DFT results

* CuAu-ordered AlGaAs2 (space group No. 115), -1.5% isotropic strain within the (110) plane: DFT (PBE) (remark: doubtful) mean high-frequency relative permittivity 11.78
* Zn4SSe3 (space group P-6m2): r2SCAN meta-GGA (remark: doubtful) mean high-frequency relative permittivity 6.244, long-wavelength refractive index n_∞ averaged over polarisation directions 2.499
* Al4PAs2Sb (space group No. 25), ε_[100] = +0.8%, uniaxial: DFT (PBEsol) (remark: doubtful) mean high-frequency relative permittivity 10.13
* ferroelectric LiTaO3 (space group R3c): DFT (PBEsol) mean high-frequency relative permittivity 5.189, long-wavelength refractive index n_∞ averaged over polarisation directions 2.278, optical birefringence (extraordinary minus ordinary) 0.032 [experimental value: electronic permittivity = 4.73 (single crystal, at 500 nm, in the basal plane, square of index near 500 nm, not long-wavelength limit), refractive index = 2.18 (single crystal, at 633 nm, listed as n0), size of the birefringence = 0.006 (single crystal, at 589 nm)]
* YSc2GaN4 (space group No. 139): r2SCAN+D3(BJ) (remark: doubtful) mean high-frequency relative permittivity 9.078, long-wavelength refractive index n_∞ averaged over polarisation directions 3.013
* CsCl-type rubidium bromide (space group No. 221): PBE+D3(BJ) mean high-frequency relative permittivity 2.910, long-wavelength refractive index n_∞ averaged over polarisation directions 1.706, optical birefringence (extraordinary minus ordinary) 0.000 [experimental value: RbBr (Fm-3m): refractive index = 1.553 (powder, at 589 nm, grain immersion in white light); RbBr (rock salt, Fm-3m): electronic permittivity = 2.4]
* TlScS2 (space group P63/mmc), +2% biaxial strain in the (0001) plane, other dimensions held: r2SCAN meta-GGA mean high-frequency relative permittivity 7.903, long-wavelength refractive index n_∞ averaged over polarisation directions 2.811
* Cu4OS (space group No. 215), ε_[111] = -1%, uniaxial: DFT (PBEsol) (remark: doubtful) mean high-frequency relative permittivity 9.947, long-wavelength refractive index n_∞ averaged over polarisation directions 3.154